{"formula": "ordered GaP0.5As0.5", "sg": "Cm", "xc": "DFT (LDA)", "atomic volume [Å3/atom]": 21.2}
{"formula": "Ba2Sr2SeSTe2", "sg": "Pmm2", "case": "superlattice with 1/1 periodicity", "xc": "DFT (r2SCAN)", "atomic volume [Å3/atom]": 36.6}
{"formula": "SrPtSi2Ge", "sg": "I4mm", "xc": "DFT (r2SCAN)", "atomic volume [Å3/atom]": 19.2}
{"formula": "Pb2SeS", "sg": "P4/mmm", "case": "3 + 3 superlattice", "xc": "DFT (PBEsol)", "remark": "doubtful: the k-mesh, or the interpolation on it, may be too coarse", "atomic volume [Å3/atom]": 27.0}
{"formula": "ordered Zr0.5Ti0.5Ge2", "sg": "Amm2", "xc": "DFT (PBEsol)", "atomic volume [Å3/atom]": 16.7}
{"formula": "HfCoB3", "sg": "Cmcm", "xc": "r²SCAN+rVV10", "atomic volume [Å3/atom]": 9.0}
{"formula": "NiIr2Si2", "sg": "P-3m1", "xc": "MACE-MPA-0 (machine-learned potential)", "atomic volume [Å3/atom]": 13.7}
{"formula": "SrCaAg2AsP", "sg": "P3m1", "case": "superlattice with 1/1 periodicity", "xc": "PET-OMAD-S (machine-learned potential)", "atomic volume [Å3/atom]": 22.0}
{"formula": "tetragonal perovskite barium titanate", "xc": "DFT (PBEsol)", "atomic volume [Å3/atom]": 12.7, "expt.": "volume 12.86 Å³/atom (diffraction)"}
{"formula": "AuGaS2", "sg": "I-42d", "xc": "DFT (PBEsol)", "atomic volume [Å3/atom]": 21.1}
{"formula": "K2ZrTiO6", "sg": "P2/m", "case": "2 + 2 superlattice", "xc": "DFT (r2SCAN)", "atomic volume [Å3/atom]": 13.4}
{"formula": "Cd3Hg3S4Se2", "sg": "P1", "case": "superlattice with 1/1 periodicity", "xc": "PET-MAD-S 1.6 (machine-learned potential)", "atomic volume [Å3/atom]": 26.9}